DFT results

Au₄Li₄Ge in I4/mmm, #139; r²SCAN+SOC; atomic volume 16.1 Å3/atom
Ta₆V₂Pd in Immm, #71, +1.5% uniaxial strain parallel to [010]; SevenNet-0 (machine-learned potential) (remark: doubtful: it relaxed to a cell whose proportions differ from the given one's by over 8%); atomic volume 17.1 Å3/atom
Li2MgGeTe4 in I-4; hybrid DFT (HSE06); atomic volume 31.3 Å3/atom
delta′-Ti2N in I41/amd, +1.2% uniaxial strain along [001]; GFN1-xTB (tight binding); atomic volume 12.3 Å3/atom; vs measured: unstrained Ti2N (I41/amd): volume = 12.58 Å³/atom (diffraction)
In₄N₂AsSb in Pmm2, #25; rev-vdW-DF2; atomic volume 23.0 Å3/atom
WNi4 in I4/m; SevenNet-l3i5 (machine-learned potential); atomic volume 11.7 Å3/atom; vs measured: volume = 11.67 Å³/atom (diffraction)
In₃Ga₂BSb₆ in P3m1, #156; PET-OMat-S (machine-learned potential); atomic volume 31.2 Å3/atom
Co₂Cu₄AgTi in Pmm2, #25; EAM (force field); atomic volume 13.2 Å3/atom
Ta₄Ge₃P in R3̄m, #166; DFT-PBEsol; atomic volume 17.1 Å3/atom
SrCa3O4 in Pm-3m; DFT-PBEsol; atomic volume 14.5 Å3/atom
ZrIrSb in P6̄2m, #189; PET-MAD-S 1.6 (machine-learned potential); atomic volume 19.4 Å3/atom
Au₂CdSiS₄ in Pmn2₁, #31; DFT-PBEsol; atomic volume 21.5 Å3/atom